DFT results

Calculations on FrTl₂NbS₄ [No. 121] with r²SCAN yield a frequency of the lowest Γ-point optical mode (negative values denote imaginary frequencies) of 25.36 cm^-1, an orientationally averaged electronic relative permittivity εr,∞ of 5.035, a long-wavelength index of refraction (isotropic average) of 2.244 and a signed birefringence (nε − nω) of -0.326. Calculations on VSe [No. 187] with PBEsol+SOC yield a volume per atom of 15.0 Å³/atom. In the lab, VSe (P63/mmc) shows a volume of 16.59 Å³/atom (diffraction). With HSE, we obtain for TiPt₂Se₄Te₂ [No. 164] (remark: doubtful: it includes the strain energy of another functional's geometry) a ΔEf of -0.71 eV/atom. With PET-MAD-S 1.6 (machine-learned potential), we obtain for Sn₃S₂I₂ [No. 12] a bulk modulus B of 18 GPa. With GGA-PBEsol, we obtain for K₄H₂ClBr [No. 10] a ΔEf of -1.05 eV/atom. Calculations on Mg₆TeS₅ [No. 8] with r2SCAN+D3(BJ) yield a volume per atom of 25.1 Å³/atom. Calculations on Co2Sn3Pb [Fmm2] (at 8 GPa) with PET-OMat-S (machine-learned potential) yield a frequency of the lowest Γ-point optical mode (negative values denote imaginary frequencies) of 103.0 cm^-1. With r²SCAN, we obtain for Co₂NiAl [No. 123] (-2% uniaxial strain along [110]) a frequency of the lowest Γ-point optical mode (negative values denote imaginary frequencies) of 183.4 cm^-1.